barium zirconium tin oxide Ba$_2$ZrSnO$_6$ [Fm$\bar{3}$m, No. 225] / GW (G0W0@r2SCAN) / computed widest gap in the density of states around E$_F$: 6.272 eV / computed HOMO-LUMO gap: 6.272 eV [lab value: BaZr0.5Sn0.5O3 (alloy, Pm-3m): band gap 4.2 eV (UV-vis diffuse reflectance at room temperature)]
Th$_2$S$_2$SeH$_2$, free-standing 2D crystal / r2SCAN+D4 / computed widest gap in the density of states around E$_F$: 3.118 eV / computed HOMO-LUMO gap: 3.118 eV
lithium calcium rhenium oxide LiCa$_2$ReO$_6$ [C2/m, No. 12], neutral vacancy on the oxygen sublattice (VO) (2-fold site), 40-atom simulation cell / r2SCAN / computed widest gap in the density of states around E$_F$: 1.931 eV / computed HOMO-LUMO gap: 0.000 eV
SnSi4 [Imma], neutral Si interstitial, 50-atom cell / HSE06 (remark: doubtful: the moment doesn't fit the electron count, so bands are partly filled on this k-mesh) / computed widest gap in the density of states around E$_F$: 0.279 eV / computed HOMO-LUMO gap: 0.000 eV / total spin magnetic moment of the cell: 0.999 Bohr magnetons / highest spin magnetic moment among all atomic sites: 0.120 Bohr magnetons
indium gallium aluminum arsenide In$_2$GaAlAs$_4$ [P$\bar{4}$m2, No. 115] / PBEsol / computed widest gap in the density of states around E$_F$: 0.230 eV / computed HOMO-LUMO gap: 0.230 eV
HfPtS$_2$Se$_2$ [P3m1, No. 156], neutral sulfur antisite on the selenium site (SSe) (next to 3 Pt), 24-atom simulation cell / vdW-DF3-opt1 / computed widest gap in the density of states around E$_F$: 0.293 eV / computed HOMO-LUMO gap: 0.293 eV
BaIn2As2 [P2/m] / HSE06 / computed widest gap in the density of states around E$_F$: 0.652 eV / computed HOMO-LUMO gap: 0.652 eV
potassium scandium indium bromide KScIn$_2$Br$_6$ [R3, No. 146], substitutional lead on the indium site (PbIn) (site 2 of 2), 1 out of 6 / RS-DDH / computed widest gap in the density of states around E$_F$: 2.807 eV / computed HOMO-LUMO gap: 1.226 eV / total spin magnetic moment of the cell: 1 Bohr magnetons / highest spin magnetic moment among all atomic sites: 0.745 Bohr magnetons
barium indium oxide [Pmm2, No. 25] / TASK / computed widest gap in the density of states around E$_F$: 1.599 eV / computed HOMO-LUMO gap: 1.599 eV [lab value: Ba2In2O5 (Ima2): optical gap 2.94 eV (at an unstated temperature, by diffuse reflectance spectroscopy, on a polycrystal)]
magnesium mercury telluride Mg$_3$HgTe$_4$ [P$\bar{4}$3m, No. 215] / r2SCANh / computed widest gap in the density of states around E$_F$: 2.067 eV / computed HOMO-LUMO gap: 2.067 eV
Ba2HfTe4 [P21/m] / PBEsol / computed widest gap in the density of states around E$_F$: 1.283 eV / computed HOMO-LUMO gap: 1.283 eV
Sr$_2$H$_2$BrI [P4mm, No. 99], neutral native bromine interstitial (Br$_\text{i}$), 24-atom simulation cell / r2SCAN0 / computed widest gap in the density of states around E$_F$: 2.691 eV / computed HOMO-LUMO gap: 2.582 eV / total spin magnetic moment of the cell: 1 Bohr magnetons / highest spin magnetic moment among all atomic sites: 0.083 Bohr magnetons
In$_2$Ga$_2$S$_3$Te [Pm, No. 6] / r2SCAN / computed widest gap in the density of states around E$_F$: 1.295 eV / computed HOMO-LUMO gap: 1.295 eV
magnesium indium selenide [I$\bar{4}$, No. 82] / HISS / computed widest gap in the density of states around E$_F$: 2.776 eV / computed HOMO-LUMO gap: 2.776 eV
bismuth telluride BiTe$_2$ [C2/m, No. 12] / TASK / computed widest gap in the density of states around E$_F$: 0.876 eV / computed HOMO-LUMO gap: 0.876 eV
CdAl$_2$S$_3$Se [P1, No. 1], neutral sulfur antisite on the selenium site (SSe), 35-atom simulation cell / HSE06 / computed widest gap in the density of states around E$_F$: 3.595 eV / computed HOMO-LUMO gap: 3.595 eV
Mg$_3$GeSi$_4$N$_8$ [C2, No. 5], neutral magnesium antisite on the silicon site (MgSi) (site 2 of 3), 32-atom simulation cell / HSE06 / computed widest gap in the density of states around E$_F$: 1.649 eV / computed HOMO-LUMO gap: 1.649 eV
LiTiNO [Pmmn, No. 59] / HSE06 / computed widest gap in the density of states around E$_F$: 2.235 eV / computed HOMO-LUMO gap: 2.235 eV
chalcopyrite AgInS2 [I-42d], Se substituting for In, 1 in 8 / HSE06 (remark: doubtful: a hybrid seldom loses a moment, so this one has probably kept a false state from its start) / computed widest gap in the density of states around E$_F$: 1.115 eV / computed HOMO-LUMO gap: 0.000 eV / total spin magnetic moment of the cell: 0.000 Bohr magnetons / highest spin magnetic moment among all atomic sites: 0.000 Bohr magnetons [lab value: undoped AgInS2 (I-42d): band gap 1.87 eV (300 K)]
silver zinc gallium sulfide AgZnGaS$_3$ [Cm, No. 8] / DD-PBE0 / computed widest gap in the density of states around E$_F$: 1.999 eV / computed HOMO-LUMO gap: 1.999 eV
zinc hafnium oxide Zn$_2$HfO$_4$ [Imma, No. 74], neutral vacancy on the zinc sublattice (VZn) (4-fold site), 28-atom simulation cell / LDA (remark: doubtful: the moment doesn't fit the electron count, so bands are partly filled on this k-mesh) / computed widest gap in the density of states around E$_F$: 2.885 eV / computed HOMO-LUMO gap: 0.000 eV
Fr2TlAlF6 [Fm-3m], Ge substituting for Al, 25% Ge / HSE06 / computed widest gap in the density of states around E$_F$: 4.177 eV / computed HOMO-LUMO gap: 0.000 eV
scandium indium selenide ScInSe$_2$ [R$\bar{3}$m, No. 166], neutral vacancy on the selenium sublattice (VSe), 28-atom simulation cell / r2SCANh / computed widest gap in the density of states around E$_F$: 0.921 eV / computed HOMO-LUMO gap: 0.921 eV
sodium lithium rhodium hydride Na$_2$LiRhH$_6$ [P$\bar{3}$m1, No. 164] / evGW@r2SCAN / computed widest gap in the density of states around E$_F$: 5.833 eV / computed HOMO-LUMO gap: 5.833 eV